First-principles data

IrTiSi₂, (100) thin film, slab thickness of about 8 Å, indexed in the ordered cell, Ir atoms nearest the surface replaced with Pt; GGA-PBEsol; mean distance to the nearest neighbour: 2.468 Å; height between the outermost atoms: 6.062 Å; distance from a replaced site to the nearest atom of the rest of the film: 2.476 Å
MoWTe₄ in P2₁/m, P on the Te site (site 4 of 4), with 12.5% phosphorus; PBE+D3(BJ) (remark: doubtful); lattice constant c: 13.22 Å
cupric bromide in C2/m, 2D slab, number of layers: 3; PBE+D3(BJ); mean distance to the nearest neighbour: 2.415 Å; height between the outermost atoms: 14.77 Å; mean spacing of the layers: 5.902 Å
Ca₃SiN in Pm3̄m; PET-OMat-S (machine-learned potential); shear modulus (Hill average): 39.70 GPa; Young's modulus (Hill average): 96.01 GPa; elastic constant C11: 110.3 GPa; elastic constant C12: 27.37 GPa; elastic constant C44: 38.58 GPa; Poisson's ratio (Hill average): 0.209
W₂RuZr₃Si₃ in Amm2; GGA-PBE (remark: doubtful: the cell and its end members may not have kept one structure); energy of mixing from ZrRuSi and ZrWSi in the P-62m structure: -26.28 meV/atom
(101̄0) w-aluminum nitride surface, 10.8 Å thick film; GGA-PBEsol; ionization energy: 5.72 eV; vs experiment: AlN (P63mc): ionisation energy 9.5 eV (air-exposed epitaxial film, unchanged after sputter and anneal, synchrotron ARUPS)
(010) Al₄ZnAg₂Pd surface in Amm2, 4.5 Å thick film; GGA-PBEsol; work function: 4.44 eV
SnSi₂Ge₃ in P3m1, P on the Ge site (next to 3 Si and 1 Sn), with 8.33% phosphorus; GGA-PBE; lattice constant a: 4.105 Å; lattice constant c: 10.01 Å; mean distance from the doped site to its 4 nearest neighbours: 2.493 Å; change in volume per atom: -0.436 %
Sc2TiSiO7 in Cm; revTPSS (remark: doubtful: it includes the strain energy of another functional's geometry); energy of mixing from Sc2Si2O7 and Sc2Ti2O7 in the C2/m structure: 9.816 meV/atom
Ca2NH in P-3m1, (10-10) surface, 6.0 Å film; LDA; electron affinity: 1.90 eV
xenotime YPO4 in I41/amd; PBE0; calculated band gap: 8.60 eV; vs experiment: optical gap 8.55 eV (powder, 7 K, exciton peak in VUV luminescence excitation spectrum)
ZnMgO₂ in P3m1, neutral native Mg interstitial, supercell of 36 atoms; GGA-PBEsol; largest shift of a host atom: 2.625 Å
InGaN2 in Pmc21; GFN1-xTB (tight binding); volume: 14.9 Å³ per atom
IrWO₄ in P4̄2₁m; GGA-PBE; density of states within about 0.4 eV of the Fermi level: 0.459 states/eV per atom
α-germanium monoselenide, 2D slab, number of layers: 3; HSE06@PBE; calculated smallest direct gap: 1.350 eV; vs experiment: GeSe (Pnma): smallest direct gap 1.52 eV (nanostructure, 4 layers, diffuse reflectance)
Bi₂Pt₂ScY in P4̄m2; HSE (remark: doubtful: it includes the strain energy of another functional's geometry); energy of mixing from YPtBi and ScPtBi in the F-43m structure: 8.552 meV/atom